formula & space group & method & result & experiment \\
\hline
C$_{14}$H$_{12}$N$_2$O$_6$Zn & C2/c & r²SCAN+rVV10 & E$_{form}$ -0.4 eV/atom & - \\
Te2Br & Cm & r²SCAN+rVV10 & cell volume per atom 34 A^3/atom & Te2Br (Pnma): volume 31.98 Å³/atom (diffraction) \\